{"compound": "tetragonal KMnP", "space_group": "P4/nmm, No. 129", "system": "-3% biaxial strain in the (001) plane", "method": "GGA-PBE", "remark": "not the ground state", "lattice constant a [Å]": 3.680, "lattice constant c [Å]": 10.95, "density [g/cm³]": 2.800, "mean distance to the nearest neighbour [Å]": 2.592, "shortest distance from Mn to its first shell of neighbours [Å]": 2.276, "longest distance from Mn to its first shell of neighbours [Å]": 2.276, "experimental value": "unstrained KMnP (P4/nmm): a = 4.235 Å (powder, 12 K, neutron diffraction)"}
{"compound": "SbTaBr8", "space_group": "P2/m", "method": "PBE+D3(BJ)", "lattice constant a [Å]": 6.160, "lattice constant b [Å]": 7.598, "lattice constant c [Å]": 6.719, "density [g/cm³]": 4.982, "mean distance to the nearest neighbour [Å]": 2.563, "β of the conventional cell [°]": 93.32}
{"compound": "trigonal Ga4Se3S", "space_group": "P3m1, No. 156", "system": "-1% biaxial strain in the (0001) plane", "method": "PBE+D3(BJ)", "lattice constant a [Å]": 3.700, "lattice constant c [Å]": 15.83, "density [g/cm³]": 4.847, "mean distance to the nearest neighbour [Å]": 2.437, "shortest distance from Ga to its first shell of neighbours [Å]": 2.383, "longest distance from Ga to its first shell of neighbours [Å]": 2.462}
{"compound": "orthorhombic WAg", "space_group": "Cmmm, No. 65", "method": "GGA-PBEsol", "lattice constant a [Å]": 3.026, "lattice constant b [Å]": 4.383, "lattice constant c [Å]": 4.851, "density [g/cm³]": 15.05, "mean distance to the nearest neighbour [Å]": 2.663, "shortest distance from W to its first shell of neighbours [Å]": 2.663}
{"compound": "orthorhombic NiAuSn8", "space_group": "C222, No. 21", "system": "-0.75% uniaxial strain along [010]", "method": "GGA-PBEsol", "lattice constant a [Å]": 6.416, "lattice constant b [Å]": 11.34, "lattice constant c [Å]": 6.436, "density [g/cm³]": 8.548, "mean distance to the nearest neighbour [Å]": 2.711, "shortest distance from Ni to its first shell of neighbours [Å]": 2.694}
{"compound": "monoclinic In4P3As", "space_group": "Cm, No. 8", "system": "+0.5% biaxial strain in the (010) plane", "method": "GGA-PBEsol", "lattice constant a [Å]": 13.98, "lattice constant b [Å]": 4.181, "lattice constant c [Å]": 7.297, "density [g/cm³]": 4.960, "mean distance to the nearest neighbour [Å]": 2.561, "shortest distance from In to its first shell of neighbours [Å]": 2.545}
{"compound": "cubic Sn2FeTaO6", "space_group": "Fm-3m, No. 225", "method": "GGA-PBEsol", "remark": "not the ground state", "lattice constant a [Å]": 7.937, "density [g/cm³]": 7.576, "mean distance to the nearest neighbour [Å]": 2.145}
{"compound": "monoclinic bismuth antimonide (BiSb)", "space_group": "P21/m, No. 11", "system": "-2% uniaxial strain along [001]", "method": "GGA-PBE", "lattice constant a [Å]": 4.786, "lattice constant b [Å]": 4.463, "lattice constant c [Å]": 6.394, "density [g/cm³]": 8.059, "mean distance to the nearest neighbour [Å]": 2.991, "shortest distance from Bi to its first shell of neighbours [Å]": 3.042, "experimental value": "unstrained BiSb (R-3m): density = 8.392 g/cm³ (284.15 K, specific gravity of Bi-Sb alloy)"}
{"compound": "Mn2FeCo", "space_group": "Pmmm", "system": "+1.5% biaxial strain in the (001) plane", "method": "DFT-LDA", "lattice constant a [Å]": 2.736, "lattice constant b [Å]": 3.959, "lattice constant c [Å]": 3.908, "density [g/cm³]": 8.812, "mean distance to the nearest neighbour [Å]": 2.385, "shortest distance from Fe to its first shell of neighbours [Å]": 2.385}
{"compound": "trigonal Ag2InScO4", "space_group": "P-3m1, No. 164", "system": "+1% biaxial strain in the (0001) plane", "method": "GGA-PBEsol", "lattice constant a [Å]": 3.263, "lattice constant c [Å]": 12.37, "density [g/cm³]": 6.401, "mean distance to the nearest neighbour [Å]": 2.079, "shortest distance from Ag to its first shell of neighbours [Å]": 2.051, "longest distance from Ag to its first shell of neighbours [Å]": 2.067}
{"compound": "Hg6Si2O7", "system": "nanosheet, -1.2% uniaxial strain along a shortest lattice vector", "method": "GGA-PBE", "lattice constant a [Å]": 5.675, "lattice constant b [Å]": 9.822, "mean distance to the nearest neighbour [Å]": 1.831, "height between the outermost atoms [Å]": 4.411, "shortest distance from Hg to its first shell of neighbours [Å]": 2.102, "longest distance from Hg to its first shell of neighbours [Å]": 2.113}
{"compound": "tetragonal ZrTiS4", "space_group": "P-4m2, No. 115", "method": "DFT-LDA", "lattice constant a [Å]": 4.244, "lattice constant c [Å]": 6.137, "density [g/cm³]": 4.015, "mean distance to the nearest neighbour [Å]": 2.459, "shortest distance from Ti to its first shell of neighbours [Å]": 2.424, "longest distance from Ti to its first shell of neighbours [Å]": 2.424}
{"compound": "orthorhombic TaIrS4", "space_group": "Pmn21, No. 31", "system": "-0.8% biaxial strain in the (001) plane", "method": "PBE+D3(BJ)", "lattice constant a [Å]": 3.433, "lattice constant b [Å]": 11.14, "lattice constant c [Å]": 11.55, "density [g/cm³]": 7.536, "mean distance to the nearest neighbour [Å]": 2.389, "shortest distance from S to its first shell of neighbours [Å]": 2.347}
{"compound": "orthorhombic TaNb3C4", "space_group": "Pmmm, No. 47", "system": "+3% uniaxial strain along [001]", "method": "r2SCAN meta-GGA", "lattice constant a [Å]": 3.138, "lattice constant b [Å]": 4.453, "lattice constant c [Å]": 6.523, "density [g/cm³]": 9.250, "mean distance to the nearest neighbour [Å]": 2.226, "shortest distance from Nb to its first shell of neighbours [Å]": 2.226}
{"compound": "Gd2Pd3Ge2", "space_group": "Pmma", "method": "PBE+U", "lattice constant a [Å]": 9.598, "lattice constant b [Å]": 4.271, "lattice constant c [Å]": 6.976}
{"compound": "rhombohedral InAlNSb", "space_group": "R3m, No. 160", "method": "GGA-PBEsol", "lattice constant a [Å]": 3.869, "lattice constant c [Å]": 19.77, "density [g/cm³]": 5.394, "mean distance to the nearest neighbour [Å]": 2.155}
{"compound": "trigonal MgHgZn2O4", "space_group": "P3m1, No. 156", "method": "GGA-PBE", "lattice constant a [Å]": 3.346, "lattice constant c [Å]": 11.25, "density [g/cm³]": 6.391, "mean distance to the nearest neighbour [Å]": 2.021, "shortest distance from Zn to its first shell of neighbours [Å]": 1.963, "longest distance from Zn to its first shell of neighbours [Å]": 2.038}
{"compound": "SiSn", "space_group": "I-4m2", "method": "r2SCAN meta-GGA", "lattice constant a [Å]": 5.320, "lattice constant c [Å]": 3.044, "density [g/cm³]": 5.659, "mean distance to the nearest neighbour [Å]": 2.767}
{"compound": "FeSi-type OsSi", "space_group": "P213", "method": "GGA-PBEsol", "lattice constant a [Å]": 4.743, "density [g/cm³]": 13.59, "mean distance to the nearest neighbour [Å]": 2.381, "shortest distance from Os to its first shell of neighbours [Å]": 2.381, "longest distance from Os to its first shell of neighbours [Å]": 2.420, "experimental value": "a = 4.729 Å (cubic FeSi type, 300 K), density = 13.704 g/cm³ (X-ray)"}
{"compound": "rhombohedral zinc metastannate (ZnSnO3)", "space_group": "R32, No. 155", "system": "started as R32", "method": "GGA-PBEsol", "lattice constant a [Å]": 5.278, "lattice constant c [Å]": 14.22, "density [g/cm³]": 6.740, "mean distance to the nearest neighbour [Å]": 2.033, "shortest distance from Sn to another atom [Å]": 2.041}
{"compound": "Na2VSi3O9", "space_group": "R3", "method": "PBE+U", "lattice constant a [Å]": 9.846, "lattice constant c [Å]": 14.43}
{"compound": "monoclinic VAgIn2P7", "space_group": "P21/m, No. 11", "method": "GGA-PBE", "lattice constant a [Å]": 6.437, "lattice constant b [Å]": 11.80, "lattice constant c [Å]": 6.460, "β of the conventional cell [°]": 110.6}
{"compound": "orthorhombic TaNbSiGe", "space_group": "Pmm2, No. 25", "system": "at 3 GPa", "method": "GGA-PBEsol", "lattice constant a [Å]": 3.187, "lattice constant b [Å]": 8.094, "lattice constant c [Å]": 4.913, "density [g/cm³]": 9.816, "mean distance to the nearest neighbour [Å]": 2.652, "shortest distance from Si to its first shell of neighbours [Å]": 2.634}
{"compound": "trigonal iridium ditelluride (IrTe2)", "space_group": "P-3m1, No. 164", "method": "PBE+D3(BJ)", "lattice constant a [Å]": 3.939, "lattice constant c [Å]": 5.290, "density [g/cm³]": 10.46, "mean distance to the nearest neighbour [Å]": 2.657, "shortest distance from Te to its first shell of neighbours [Å]": 2.657, "longest distance from Te to its first shell of neighbours [Å]": 2.657, "experimental value": "a = 3.93 Å (CdI2 type), density = 10.3 g/cm³ (X-ray density)"}